DFT results

monoclinic SrZr$_5$O$_{11}$ [P2$_1$/c]; r2SCAN; density: 4.80 g/cm³; energy above competing phases: 104 meV/atom; cohesive energy: 7.22 eV/atom
trigonal Pt$_2$ZnIn$_2$(10-10) [P-3m1]; r2SCAN; surface energy: 1.15 J/m²
tetragonal RbCu$_4$Se$_3$ [P4/mmm]; r2SCAN+rVV10; elongation of the equilibrium shape: 1; flatness of the equilibrium shape: 1.155; mean surface energy of the equilibrium shape: 0.40 J/m²; formation energy of a 5 nm particle: -0.384 eV per atom; sphericity of the equilibrium shape: 0.90
FeAsSe [P21/c], Co on Fe's site; the study of a defect (r2SCAN, against HSE06's band edges); defect's formation energy in mid-gap, under the growth that favours it: 0.33 eV
Ag2HgSnTe2S2 [C2]; r2SCAN; volume: 29.0 Å³ per atom
tetragonal MnPd$_5$S [P4/mmm]; r2SCAN; shear modulus: 50 GPa; Young's modulus: 135 GPa
cubic Y$_3$Al [Pm-3m]; r2SCAN; energy of the cheapest swap of two unlike atoms: 1.61 eV
orthorhombic Cd$_2$SeS [Pna2$_1$], carriers: holes; HSE06; hole mass in HSE06, in the lightest direction: 0.91 mₑ; hole mass in HSE06, in the heaviest direction: 1.20 mₑ; assured density-of-states mass of the holes in HSE06: 1.03 mₑ; complexity factor of the holes in HSE06: 1.0; assured complexity factor of the holes in HSE06: 1.0; least vertical distance from the holes' band to the next, near its edge, in HSE06: 0.03 eV
monoclinic C$_6$N$_4$S$_2$Cl$_2$ [P2$_1$/c]; HSE06; calculated least direct gap: 3.24 eV
orthorhombic Ba$_2$HgS$_3$ [Pnma]; HSE06; calculated band gap: 2.33 eV
ScHf5N4 [C2/m], interstitial H; r2SCAN; binding energy of one added H atom: 0.56 eV; volume that one added H atom takes up: -0.5 Å³; change of the cell's net moment with one H atom added: 0.00 μB
Chevrel-phase lead molybdenum sulfide; r2SCAN; volume: 19.3 Å³ per atom; vs observed: volume = 18.63 Å³/atom (diffraction)
monoclinic NiTeO$_4$ [P2$_1$/c]; r2SCAN+U+rVV10; bulk modulus: 167 GPa
Ca16ON8F7 [P-1]; HSE06; density: 3.05 g/cm³; energy above competing phases: 34 meV/atom
YZr4N4 [I4/m]; r2SCAN; shear modulus: 127 GPa; Young's modulus: 313 GPa
monoclinic BiSb$_7$Te$_{12}$ [C2/m], P-for-Te substitution (PTe); the study of a defect (r2SCAN+rVV10, against HSE06's band edges); defect's formation energy in mid-gap, under the growth that favours it: 0.39 eV
GdFe2Si2 [I4/mmm]; r2SCAN; volume: 15.8 Å³ per atom
Sb8Se3S9 [P-1], interstitial Zn; r2SCAN+rVV10, against HSE06's band edges; defect's donor level, below the conduction-band bottom: 0.71 eV; defect's deepest level, from the nearer band edge: 0.71 eV
monoclinic BaPd$_2$S$_4$ [P2$_1$/m]; r2SCAN; electronic permittivity by r2SCAN: 9.17
trigonal Mg$_4$CdSe$_5$ [P3m1]; r2SCAN; formation energy: -1.33 eV per atom
cubic AgIn$_7$Si$_4$F$_{24}$ [P-43m]; PBE0; formation energy: -2.62 eV per atom
cubic MgSi$_{23}$(110) [Pm-3n]; r2SCAN; surface energy: 1.16 J/m²
orthorhombic BaCuScS$_3$ [Cmcm]; r2SCAN+rVV10; formation energy: -1.92 eV per atom
trigonal SrBi$_2$O$_6$ [P-31m], temperature: 300; Boltzmann equation in PET-MAD, on a structure that the potential relaxed and DFT didn't; share of the lattice thermal conductivity that is tunnelling between modes at 300 K by the Boltzmann equation in a learned potential: 2.50 %; share of the heat-carrying phonons' scattering that is by four-phonon collisions at 300 K by the Boltzmann equation in a learned potential: 6.1 %; free path beyond which half of the heat is carried at 300 K by the Boltzmann equation in a learned potential: 39.6 nm; lattice thermal conductivity along a at 300 K by the Boltzmann equation in a learned potential: 7.61 W/(m K); lattice thermal conductivity along b at 300 K by the Boltzmann equation in a learned potential: 7.61 W/(m K); lattice thermal conductivity along c at 300 K by the Boltzmann equation in a learned potential: 3.92 W/(m K)
hexagonal Sc$_5$Si$_3$ [P6$_3$/mcm]; r2SCAN+rVV10; density: 3.29 g/cm³; energy above competing phases: -90 meV/atom; cohesive energy: 5.27 eV/atom; states at Fermi level: 0.59 per eV per atom; vs observed: density = 3.3 g/cm³ (Mn5Si3 type)
orthorhombic La$_3$Pd$_4$Ga$_4$(107) [Immm]; r2SCAN; surface energy: 1.00 J/m²
CuGa5S8 [F-43m]; r2SCAN; electronic permittivity by r2SCAN: 8.22
Cd2Ge2AsP3 [C2], interstitial Ga; the study of a defect (r2SCAN, against HSE06's band edges); defect's formation energy in mid-gap, under the growth that favours it: 3.12 eV; interstitial's formation energy in mid-gap, from its element: 2.34 eV
Ca2PbGe2 [P4/mbm], (301) surface; r2SCAN; surface energy: 0.68 J/m²
monoclinic Tl$_2$ThSe$_3$ [P2$_1$/m]; HSE06; calculated band gap: 1.97 eV
K4Hf5O12 [P-3m1]; r2SCAN (remark: with most of the surface rearranged); elongation of the equilibrium shape: 1.13; flatness of the equilibrium shape: 1; share of the equilibrium shape on its main form of face: 39 %; mean surface energy of the equilibrium shape: 1.07 J/m²; formation energy of a 5 nm particle: -3.114 eV per atom; sphericity of the equilibrium shape: 0.93
monoclinic K$_2$Sn$_2$S$_3$ [P2$_1$/c]; HSE06; calculated band gap: 2.36 eV